Calculated properties

LiCa$_2$Tl (Fm-3m, No. 225) by DFT (PBEsol) → electronic density of states near the Fermi level (within about 0.2 eV) 0.495 states/eV per atom, average electron speed at the Fermi level 3.450 10⁵ m/s, Hill shear modulus 21.38 GPa, Young's modulus (Voigt–Reuss–Hill average) 51.69 GPa, elastic tensor component C$_{11}$ 46.13 GPa, elastic tensor component C$_{12}$ 21.35 GPa
ordered Cd$_{0.5}$Zn$_{0.5}$Cl$_2$, isolated sheet, both in-plane lattice constants changed by +3.6% by DFT (PBE) → computed E$_{gap}$ 3.77 eV
In4PAs2Sb (Pmm2) by PET-OMAD-S (machine-learned potential) (remark: without LO-TO splitting) → highest optical phonon frequency at Γ 301 1/cm
Ag$_2$HfWO$_6$ (C2, No. 5) by DFT (PBE) → volumetric mass density 6.693 g/cc, average distance from each atom to its closest neighbor 1.983 Å, lattice constant a 5.533 Å, cell parameter along the b axis 9.487 Å, c lattice constant 6.621 Å, angle between the a and c axes of the conventional cell 105.8 °
ordered Ge$_{0.125}$Sn$_{0.875}$ (P-43m, No. 215), uniaxial strain ε = -1.6% along [110] by r2SCAN meta-GGA → volumetric mass density 5.616 g/cc, average distance from each atom to its closest neighbor 2.740 Å, shortest Ge–X distance (X in the first shell) 2.690 Å, longest Ge–X distance (X = first-shell neighbor) 2.702 Å, mean strain normal to the load axis 0.389 %
ordered Ta$_{0.5}$Nb$_{0.5}$VO$_5$ (Pm, No. 6) by HSE03 → computed E$_{gap}$ 2.63 eV
2H-MoTe2 (P63/mmc), +1.5% biaxial strain in the (0001) plane by optB88-vdW → average volume per atom 27.1 Å³/atom; vs observed: unstrained MoTe2 (P63/mmc): volume = 24.96 Å³/atom (diffraction)
GeSi$_2$O$_6$ (C222, No. 21), biaxially strained by +1.6% in the (001) plane by rigid-ion Morse (force field) → average volume per atom 15.1 Å³/atom
silicon(IV) oxide (P6$_2$22, No. 180), uniaxial strain ε = +3% along [0001] by PBE+D3(BJ) (remark: doubtful) → orientationally averaged effective hole mass (harmonic average) 2.164 m₀
Sr2OI2 (Cmmm) by DFT (PBE) → minimum optical phonon frequency ω$_{min}$ at the Γ point (imaginary modes negative) -27.94 1/cm
MnVO$_4$ (P2$_1$/c, No. 14) by DFT (PBE) → shortest O–X distance (X in the first shell) 1.873 Å, longest O–X distance (X = first-shell neighbor) 1.985 Å
ordered PbZr$_{0.5}$Ti$_{0.5}$O$_3$ (P4mm, No. 99) by PW91 → average volume per atom 14.2 Å³/atom
ScGaGeSiO$_7$ (P1, No. 1), biaxially strained by -2% in the (001) plane by DFT (PBEsol) → strain energy 6.774 meV atom⁻¹, average in-plane stress (σ$_{xx}$ + σ$_{yy}$)/2 (tensile > 0) -4.876 GPa
CrGaF$_5$ (Immm, No. 71), (010)-plane biaxial strain: +4.5%, cell clamped out of plane by DFT (PBEsol) → electronic density of states near the Fermi level (within about 0.2 eV) 0.198 states/eV per atom, spin polarisation near the Fermi level 100 %, maximum atom-resolved spin moment 3.690 μ_B, average in-plane stress (σ$_{xx}$ + σ$_{yy}$)/2 (tensile > 0) 10.91 GPa
Cu$_4$Sc$_3$GaO$_8$ (P-3m1, No. 164) by MACE-MPA-0 (machine-learned potential) → enthalpy of formation -2.24 eV per atom
Co9Pd5 (P3m1) by DFT (PBE) → average volume per atom 12.7 Å³/atom
AlGaSe$_2$Te (R3m, No. 160) by PBE+D3(BJ) → average volume per atom 22.9 Å³/atom
A15 Nb$_3$Si by r2SCAN meta-GGA → average volume per atom 16.6 Å³/atom; vs observed: Nb3Si (Pm-3m): volume = 18.79 Å³/atom (diffraction)
stannite copper zinc tin selenide, biaxially strained by +0.8% in the (001) plane by DFT (PBEsol) → lattice constant a 5.711 Å, c lattice constant 11.21 Å, volumetric mass density 5.696 g/cc, average distance from each atom to its closest neighbor 2.426 Å, shortest Se–X distance (X in the first shell) 2.391 Å, longest Se–X distance (X = first-shell neighbor) 2.595 Å; vs observed: unstrained Cu2ZnSnSe4 (stannite, I-42m): density = 5.675 g/cm³ (300 K, X-ray); unstrained Cu2ZnSnSe4 (I-42m): a = 5.692 Å (polycrystal, powder X-ray diffraction)
NbOBrI, sheet, +0.75% biaxial strain in its plane by PBE0@PBE → electron affinity χ 3.87 eV
MoSeTe, isolated sheet by DFT (PBE) (remark: doubtful) → electron affinity χ 4.01 eV
ordered In$_{0.5}$Al$_{0.5}$P (P-4m2, No. 115), biaxially strained by +1.6% in the (001) plane by GFN1-xTB (tight binding) → average volume per atom 24.0 Å³/atom
ZnNSe$_3$ (C2/m, No. 12) by DFT-LDA → electronic density of states near the Fermi level (within about 0.2 eV) 0.233 states/eV per atom
VSn$_2$S$_6$, isolated sheet, both in-plane lattice constants changed by +2% by HSE06 hybrid DFT → magnetic moment per atom 0.11 μ_B/atom
Cu$_7$Al (R-3m, No. 166), biaxially strained by -1.6% in the (11-20) plane by DFT (PBEsol) → average volume per atom 11.6 Å³/atom
Ga3AlB2N6 (Cm) by DFT-LDA → average volume per atom 9.1 Å³/atom
Ba$_2$BiTaO$_6$ (P4/mmm, No. 123) by DFT (PBEsol) → electronic density of states near the Fermi level (within about 0.2 eV) 0.104 states/eV per atom
titanium(III) nitride (P6$_3$/mmc, No. 194) by DFT (PBEsol) → electronic density of states near the Fermi level (within about 0.2 eV) 0.573 states/eV per atom
ZrSnTe$_4$, isolated sheet by DFT (PBE) → workfunction 5.25 eV
KYS$_2$ (R-3m, No. 166), +3% strain along [1-100], no Poisson relaxation by DFT (PBE) → static relative permittivity 13.3
ordered GeS$_{0.25}$Se$_{0.5}$Te$_{0.25}$ (Pm, No. 6), biaxially strained by +1% in the (001) plane by rev-vdW-DF2 → lattice constant a 4.508 Å, cell parameter along the b axis 3.959 Å, c lattice constant 11.05 Å, volumetric mass density 5.122 g/cc, average distance from each atom to its closest neighbor 2.558 Å, shortest Ge–X distance (X in the first shell) 2.407 Å
TiTaNbC$_3$ (P3m1, No. 156) by DFT (PBEsol) → average volume per atom 10.6 Å³/atom